Computed values

| compound | space group | case | measured | theory | average volume per atom [Å³/atom] |
|---|---|---|---|---|---|
| TiMoHf2N2 | Amm2, #38 | - | - | r2SCAN+D3(BJ) | 13.6 |
| V3HfP2 | I4mm, #107 | biaxial ε∥ = -1.5%, (110) plane | - | HISS | 13.3 |
| LiClF2 | C2/m, #12 | - | - | PET-MAD-S 1.6+D3(BJ) (machine-learned potential) | 12.7 |
| Sr2AsPS6 | R3 | - | - | MACE-MPA-0+D3(BJ) (machine-learned potential) | 24.9 |
| Nb3ZrC3 | R3m, #160 | - | - | DFT-r2SCAN | 13.0 |
| WO2 | Fm-3m | +1% biaxial strain in the (001) plane | unstrained WO2 (P21/c): volume 11.09 Å³/atom (diffraction) | DFT-r2SCAN | 9.9 |
| tetragonal perovskite TiBaO3 | - | biaxial ε∥ = -1.6%, (110) plane | unstrained TiBaO3 (P4mm): volume 12.86 Å³/atom (diffraction) | DFT-r2SCAN | 12.7 |
| stannite-type CdCu2GeTe4 | - | under 0.5 GPa pressure | - | DFT-r2SCAN | 28.4 |
| SrBa2O3 | P-3m1, #164 | - | - | mBEEF | 20.1 |
| RuTeSe | Pmn21, #31 | - | - | DFT-PBEsol | 20.2 |
| SnCa2P2 | Cmc21, #36 | - | - | mBEEF | 24.9 |
| Ru2SrO6 | P-31m, #162 | - | - | HISS | 13.3 |
| AlScPAs | R3m, #160 | - | - | PET-MAD-S 1.6 (machine-learned potential) | 24.5 |
| Ag2GaScS4 | I-4 | - | - | DFT-PBEsol | 22.1 |
| TaAg2AsO6 | P-1, #2 | - | - | DFT-PBEsol | 14.4 |
| AlCuPtTa | F-43m, #216 | - | - | DFT-PBEsol | 14.8 |
| InAg2BS4 | I-4, #82 | biaxial ε∥ = +2%, (001) plane | - | DFT-PBEsol | 19.8 |
| In2Al3GaAs4P2 | Cm | at 2 GPa | - | PET-OMat-S+D3(BJ) (machine-learned potential) | 23.0 |
| ordered CaAuP0.5Sb0.5 | P3m1, #156 | under 2 GPa pressure | - | DFT-HSE06 | 22.5 |
| Mg2STe | R3m | - | - | PET-OMAD-S (machine-learned potential) | 27.5 |
| Li2SiN2 | I4/mmm, #139 | - | - | DFT-r2SCAN | 14.0 |
| TiVSiC3 | P3m1, #156 | under 1.5 GPa pressure | - | DFT (LDA) | 11.2 |
| Cu2O | Pn-3m | - | volume 12.97 Å³/atom (diffraction) | MACE-MPA-0+D3(BJ) (machine-learned potential) | 12.8 |
| AlAg8 | I4/mmm, #139 | biaxial ε∥ = -3%, (110) plane | - | HISS | 17.1 |
| BaLiSb | P-6m2, #187 | - | BaLiSb (P63/mmc): volume 31.22 Å³/atom (293 K, diffraction) | AM05 | 31.3 |
| IrBa | R-3m, #166 | under 6 GPa pressure | - | DFT-HSE06 | 26.3 |
| WZrS2Te2 | P3m1, #156 | under 6 GPa pressure | - | rev-vdW-DF2 | 21.6 |
| Hf2RuZn | P4/mmm | - | - | DFT-HSE06 | 17.5 |
| ordered Au2ZrSe1.5S1.5 | Cm, #8 | - | - | vdW-DF2 | 27.7 |
| ordered Mg0.2Hg0.8Se0.2Te0.8 | Imm2, #44 | under 4 GPa pressure | - | DFT-r2SCAN | 31.1 |
| BiPtZr6Sb | P-6, #174 | - | - | SevenNet-l3i5 (machine-learned potential) | 22.6 |
| Zr4AsC2S | P-6m2, #187 | - | - | DFT-PBEsol | 15.5 |